DFT results

## rhombohedral barium metatitanate, +1.6% uniaxial strain along [0001]
GGA-PBEsol results
computed smallest direct gap: 2.791 eV
observed: unstrained BaTiO3 (tetragonal, P4mm): smallest direct gap = 3.13 eV (single crystal, 298 K, from k^2 extrapolation, optical absorption edge)

## rhombohedral PbCdSe$_{2}$ (R3m)
GLLB-SC results
computed smallest direct gap: 2.663 eV

## columbite titanium(IV) oxide
GW (G0W0 from PBE) results
computed smallest direct gap: 4.078 eV
observed: TiO2 (anatase, I41/amd): smallest direct gap = 3.5 eV

## monoclinic AuSbTe$_{2}$O$_{8}$ (P2)
GGA-PBEsol results
computed smallest direct gap: 0.737 eV

## trigonal zirconium disulphide (ZrS$_{2}$) (P$\bar{3}$m1), at 3 GPa
GFN1-xTB (tight binding) results
remark: doubtful: it relaxed to a cell whose proportions differ from the given one's by over 8%
computed smallest direct gap: 0.246 eV

## rhombohedral BaSrO$_{2}$ (R$\bar{3}$m), +2.25% shear strain between [0001] and [11-20]
GGA-PBE results
computed smallest direct gap: 2.474 eV

## monoclinic Si$_{5}$GeN$_{8}$ (Pm), -1.5% biaxial strain in the (001) plane
TPSS results
computed smallest direct gap: 4.456 eV

## arsenopyrite iron arsenide sulfide, +1% biaxial strain in the (100) plane
GGA-PBE results
computed smallest direct gap: 0.883 eV
observed: unstrained FeAsS (P21/c): band gap = 0.78 eV

## trigonal MgCdZnO$_{3}$ (P3m1), +1.5% uniaxial strain along [1-100]
PBE0 results
computed smallest direct gap: 3.173 eV

## tetragonal magnesium difluoride
GGA-PBE results
computed smallest direct gap: 6.988 eV
observed: band gap = 12.2 eV

## GaAl2P3 (Imm2)
HSE06@PBE results
computed smallest direct gap: 2.659 eV

## tetragonal KLaZr$_{2}$O$_{6}$ (I$\bar{4}$2m)
r2SCAN+rVV10 results
computed smallest direct gap: 4.209 eV

## pyrite-type CdS2 (Pa-3)
HSE06@PBE results
computed smallest direct gap: 2.436 eV

## BiInGa2O6 (R3)
WC results
computed smallest direct gap: 2.411 eV

## CdCl2 (Fm-3m)
PBE0@PBE results
computed smallest direct gap: 4.498 eV
observed: CdCl2 (R-3m): band gap = 6.4 eV (single crystal, near-normal-incidence reflectance)

## tetragonal SnGeO$_{2}$ (P4/nmm), +4.5% biaxial strain in the (001) plane
HSE06@PBE results
computed smallest direct gap: 2.506 eV

## rhombohedral Li$_{8}$HfO$_{6}$ (R$\bar{3}$)
HSE06 hybrid DFT results
computed smallest direct gap: 7.481 eV

## cubic caesium lead bromide (Pm$\bar{3}$m)
SCAN results
computed smallest direct gap: 1.830 eV

## β-trisilicon tetranitride, at 8 GPa
HSE06@PBE results
computed smallest direct gap: 6.150 eV
observed: Si3N4 (Fd-3m) at ambient pressure: band gap = 4.85 eV (powder, soft X-ray emission and absorption)

## trigonal Cd$_{2}$SSe (P3m1), +2.25% biaxial strain in the (11-20) plane, other dimensions held
HSE06@PBE results
computed smallest direct gap: 1.396 eV

## tetragonal MgZn$_{3}$O$_{4}$ (I$\bar{4}$2m)
PBE0@PBE results
computed smallest direct gap: 3.836 eV
observed: Mg0.25Zn0.75O (alloy, wurtzite, P63mc): band gap = 3.8 eV (film, 300 K, optical absorption)

## orthorhombic MgSiN2 (Pna21), +2% biaxial strain in the (010) plane, other dimensions held
GGA-PBEsol results
computed smallest direct gap: 4.072 eV
observed: MgSiN2 (Pna21): smallest direct gap = 6.35 eV (film, optical transmittance)

## tetragonal HfZrSe$_{4}$ (P$\bar{4}$m2)
PBE0+D3(BJ)-ATM results
computed smallest direct gap: 1.747 eV

## trigonal BAl$_{2}$N$_{3}$ (P3m1)
HSE06@PBE results
computed smallest direct gap: 5.435 eV

## orthorhombic GaSc$_{3}$N$_{4}$ (Pmm2), at 8 GPa
HSE06 hybrid DFT results
computed smallest direct gap: 2.583 eV

## tetragonal Rb$_{2}$LiBiCl$_{6}$ (P4/mmm)
GGA-PBE results
computed smallest direct gap: 1.479 eV

## hexagonal GeSiC$_{2}$ (P$\bar{6}$m2)
PBE0@PBE results
computed smallest direct gap: 2.970 eV

## RbBiO2 (R-3m)
SCAN results
computed smallest direct gap: 1.797 eV

## tetragonal LiIn$_{3}$As$_{2}$Se$_{2}$ (P$\bar{4}$m2)
GGA-PBEsol results
computed smallest direct gap: 0.300 eV

## Mg2Zn4SSe5 (P3m1), +1.6% biaxial strain in the (0001) plane
HSE06@PBE results
computed smallest direct gap: 2.426 eV

## WSSe (P-3m1)
GGA-PBEsol results
computed smallest direct gap: 1.161 eV
observed: WSSe (alloy, P63/mmc): optical gap = 1.77 eV (1 layer, micro-photoluminescence peak)

## rhombohedral Mg$_{2}$SiGeO$_{6}$ (R3), +1.5% biaxial strain in the (0001) plane
GW (G0W0 from PBE) results
computed smallest direct gap: 7.196 eV